When a substitutional Nb impurity at the Ta site (NbTa) (site 1 of 2) in orthorhombic Mo13Ta3 [Amm2] (site fraction 1/6) is calculated with HSE12s, the density of states within about 0.4 eV of the Fermi energy is 0.409 states/eV per atom. When triclinic Bi8S9O3 [P1] is calculated with MACE-MPA-0 (machine-learned potential) (remark: doubtful: the cell and its end members may not have kept one structure), the ΔE_mix vs. P31c Bi2O3 and P31c Bi2S3 is 11.47 meV atom⁻¹. We ran LDA on a substitutional W impurity at the Ge site (WGe) in tetragonal GeO2 (site fraction 1/16) and found that its total magnetization of the cell is 0.071 μB and its maximum spin magnetic moment on a single atom is 0.063 μB. We ran PBEsol on orthorhombic Hg2MgSSe2 [Cmc21] and found that its effective mass of electrons is 0.05 mₑ. When Ni4Cu3 [I4/mmm] is calculated with PBEsol, the average volume per atom is 10.7 Å³ per atom. When a (110)-oriented tetragonal Pd3ScCa2 surface [P4/mmm] (film thickness 9.5 Å) is calculated with BEEF-vdW, the calculated VBM–CBM gap is 0.00 eV. We ran MACE-MPA-0 (machine-learned potential) on orthorhombic ordered Sn0.75Si0.25Se2 [C222] and found that its heat of formation is -0.11 eV/atom. When La substituting for Sr (site 2 of 2) in BaSr2Cu [R3m] (1 in 14) is calculated with MACE-MPA-0 (machine-learned potential), the ΔE_sub is 0.21 eV. We ran r2SCAN+D3(BJ)-ATM on a sheet of Ac2SiBr2 [P-3m1] (2 layers) and found that its cleavage energy E_cl is 0.17 J m-2. When a substitutional Pd impurity at the Te site (PdTe) (4-fold site) in tetragonal Ga2Te5 [I4/m] (site fraction 1/20) is calculated with N12, the calculated max. energy gap near E_F is 0.991 eV and the calculated energy of the lowest unoccupied state relative to the highest occupied state is 0.991 eV. Experimentally, Ga2Te5 (I4/m) has a smallest direct gap of 1.36 eV (film, optical absorption corrected for scattering). When cubic PdCr3 [Pm-3n] is calculated with SevenNet-l3i5 (machine-learned potential), the heat of formation is 0.12 eV/atom. When a (110)-oriented tetragonal W3Nb2Ta surface [P4/mmm] (film thickness 4.5 Å) is calculated with r2SCAN, the calculated VBM–CBM gap is 0.00 eV. When a (100)-oriented C54 Al2Ru surface (film thickness 5.9 Å) is calculated with SCAN (remark: doubtful: it includes the strain energy of another functional's geometry), the surface formation energy is 2.61 J m-2. When cubic Sn3CaSe4 [Pm-3m] is calculated with HSE06, the heat of formation is -0.85 eV/atom. We ran PBEsol on Y substituting for In in InS [Pnnm] (1 in 16) (remark: doubtful: it relaxed to a cell whose proportions differ from the given one's by over 8%) and found that its calculated max. energy gap near E_F is 0.382 eV and its calculated energy of the lowest unoccupied state relative to the highest occupied state is 0.382 eV. Experiment gives undoped InS (orthorhombic, Pnnm) a band gap of 1.9 eV. We ran r2SCAN on a neutral vacant Zn site (VZn) (site 2 of 3) in monoclinic Zn5Au6Mg [C2/m] (24-atom host supercell) (remark: doubtful) and found that its density of states within about 0.4 eV of the Fermi energy is 0.236 states/eV per atom. When a substitutional Rh impurity at the Mg site (RhMg) (3-fold site) in low-pressure Mg3BN3 (site fraction 1/24) is calculated with AM05 (remark: doubtful: the moment doesn't fit the electron count, so bands are partly filled on this k-mesh), the total magnetization of the cell is 0.875 μB and the maximum spin magnetic moment on a single atom is 0.505 μB. When trigonal AlSiO3 [P-31m] is calculated with HSE06, the Voigt–Reuss–Hill shear modulus is 97.15 GPa, the Young's modulus (Voigt–Reuss–Hill average) is 244.2 GPa, the stiffness matrix element C11 is 384.2 GPa, the stiffness matrix element C12 is 101.1 GPa, the stiffness matrix element C13 is 76.46 GPa and the stiffness matrix element C33 is 261.0 GPa. When a neutral vacant O site (VO) (site 1 of 6) in monoclinic Zn2CdO3 [Pm] (24-atom simulation cell, with respect to the elemental phases) is calculated with BLYP+D3(BJ) (remark: doubtful: it includes the strain energy of another functional's geometry), the E_form is 2.89 eV. We ran r2SCAN on a substitutional Bi impurity at the Si site (BiSi) in HP3-SiS2 (site fraction 1/16) and found that its ΔE_sub is 2.80 eV. When hexagonal Zr6GeSb2 [P-62m] is calculated with r2SCAN+SOC, the density of states within about 0.2 eV of the Fermi energy is 0.374 states/eV per atom. We ran PBEsol on wolframite-type FeVO4 [P2/c] (remark: not the ground state; doubtful: the moment doesn't fit the electron count, so bands are partly filled on this k-mesh) and found that its maximum spin magnetic moment on a single atom is 3.612 μB. Measurements on FeVO4 (P-1) find an ordered moment of 4.51 μB (for Fe, the largest of three sites, along the ellipse's major axis, at 2 K, by neutron diffraction). We ran HSE06 on Al substituting for Zn in Sr4Zn [Pm-3m] (1 in 8) and found that its ΔE_sub is 0.26 eV. When MgHg4STe4 [I-4m2] is calculated with N12-SX, the calculated VBM–CBM gap is 0.47 eV.